Computed values

| Formula | Space group | System | Functional | Electron work function [eV] | measured |
|---|---|---|---|---|---|
| orthorhombic HfRhSi | Pnma | (100) facet, d$_{slab}$ = 12.9 Å | MS0 | 2.97 | - |
| tetragonal Mg$_5$Au$_3$ | I4/mcm | (101) facet, d$_{slab}$ = 11.9 Å | r2SCAN | 3.83 | - |
| Fr2WBr6 | - | (111) surface slab, thickness t ≈ 12 Å (ordered-cell indices) | r2SCAN | 3.99 | - |
| MgPdGa | - | thin (10-10)-oriented layer, thickness t ≈ 8 Å (ordered-cell indices), Y substitution at the outermost Ga sites | PBEsol | 3.50 | - |
| hexagonal CaPtSn | P-62m | (10-10) facet, d$_{slab}$ = 19.1 Å | AM05 | 2.43 | - |
| Y2Au2Sn | P42/mnm | (101) surface, 10.7 Å film | PBEsol | 3.49 | - |
| orthorhombic FeCo$_5$Ni$_{12}$ | Cmmm | (010) facet, d$_{slab}$ = 10.5 Å | r2SCAN | 4.50 | - |
| tetragonal ZrNbSb | I4/mmm | (001) facet, d$_{slab}$ = 22.3 Å | PBEsol | 3.44 | - |
| monoclinic Pd$_6$AuSb$_2$ | C2/m | (010) facet, d$_{slab}$ = 4.1 Å | HSE06 | 4.84 | - |
| hexagonal Ir$_2$B$_3$ | P6$_3$/mmc | (10-10) facet, d$_{slab}$ = 10.7 Å | PBEsol | 5.26 | - |
| TiTe2 | R-3m | sheet, 4 layers | HSE06+D3(BJ) | 4.79 | TiTe2 (1T-CdI2 type, P-3m1): work function = 5.5 eV ((001) face, very-low-energy electron diffraction) |
| Ag8Al | I4/mmm | (100) surface, 17.1 Å film | PBEsol | 4.27 | - |